Simulation summary

Crystal  Space group  System  observed  Theory  Remark  Result
Ru3Ni3P4  Pmm2  -1.6% uniaxial strain along [001]  -  DFT-PBE  -  near-Fermi-level density of states (DOS, window half-width ≈ 0.2 eV) 0.554 states/eV per atom; spin polarization near E_F -11.71 %; largest on-site spin moment 0.252 Bohr magnetons; E(ε) − E(0) 2.012 meV per atom; uniaxial stress σ (positive in tension) -2.798 GPa
Sn2Ge2SSe3  Pm  +1.2% uniaxial strain along [100]  -  rev-vdW-DF2  -  a 4.419 Å; unit cell dimension b 3.996 Å; c lattice constant 11.35 Å; density 5.401 g/cm^3; mean nearest-neighbour (NN) spacing 2.605 Å; shortest bond length from Ge to its first coordination sphere 2.442 Å
MgZn3O4  Pm  -0.75% biaxial strain in the (010) plane  -  DFT-r2SCAN  -  cell volume per atom 11.7 Å3/atom
Cu2ZnO4  I41/amd  -  -  CHGNet 0.3.0 (machine-learned potential)  -  cell volume per atom 11.4 Å3/atom
Zr2WMo3N6  P3m1  +1% biaxial strain in the (11-20) plane  -  DFT-PBEsol  -  cell volume per atom 10.6 Å3/atom
SrCuOTe  Cmcm  -  -  DFT-PBE  doubtful: it relaxed to a cell whose proportions differ from the given one's by over 8%  cell volume per atom 25.2 Å3/atom
Cd4As2S  P3m1  -2% biaxial strain in the (0001) plane  -  MACE-MPA-0 (machine-learned potential)  -  cell volume per atom 29.7 Å3/atom
Mg3Cd2Zn3O8  P3m1  -1.5% uniaxial strain along [1-100]  -  MACE-MPA-0 (machine-learned potential)  -  cell volume per atom 13.3 Å3/atom
SnO2  P6_222  -  SnO2 (tetragonal, P42/mnm): band gap = 3.54 eV (300 K)  HSE06@PBE  -  calculated lowest direct band-gap energy E_dir 3.741 eV
RhSbCo2O6  R3  -  -  PBE+U  -  formation energy from the elements -1.46 eV/atom
SrMnO3  C222_1  -  ordered moment = 2.27 μB (for Mn, at a low temperature, by neutron diffraction, on a powder)  DFT-PBEsol  not the ground state  largest on-site spin moment 2.652 Bohr magnetons; structural energy difference relative to the P63/mmc form -5.29 meV per atom
HfN  P-6m2  -  -  DFT (LDA)  doubtful: it includes the strain energy of another functional's geometry  ΔE relative to the B1 phase 408.8 meV per atom
HfZr3O8  I-42m  at 12 GPa  -  DFT-PBE  -  m_e* 0.76 mₑ
Mg3Sc2N4  C2/c  -  -  DFT-PBE  -  m_e* 0.36 mₑ
TiMoN  I-4m2  -  -  RPBE  -  near-Fermi-level density of states (DOS, window half-width ≈ 0.2 eV) 0.543 states/eV per atom
LiAlNBr  R3m  -  -  vdW-DF-cx  -  calculated energy band gap 0.00 eV
CdBe2N2  P-3m1  on the lattice of MgBe2N2  -  DFT (LDA)  -  m_e* 0.51 mₑ
CsAu  Pm-3m  -  -  LAK  without LO-TO splitting  highest Γ-point phonon frequency 55 cm^-1
TiTa2NbO8  Imm2  -  -  DFT-PBEsol  doubtful  largest on-site spin moment 0.216 Bohr magnetons
TiGeSiO6  P2  -3% biaxial strain in the (001) plane  -  DFT-r2SCAN  -  cell volume per atom 16.2 Å3/atom
LaYCr2O6  R3  +2% uniaxial strain along [0001]  -  r2SCAN+rVV10  -  total magnetic moment per atom 0.00 Bohr magnetons per atom
SnSi4C3Ge2  R3m  -  -  DFT (LDA)  -  cell volume per atom 15.0 Å3/atom
Ba2ZrTiO6  P4/mmm  at 4 GPa  -  PET-OMat-S (machine-learned potential)  -  cell volume per atom 13.8 Å3/atom
Mg2SSe  P3m1  -  -  PBE0@PBE  -  calculated energy band gap 4.41 eV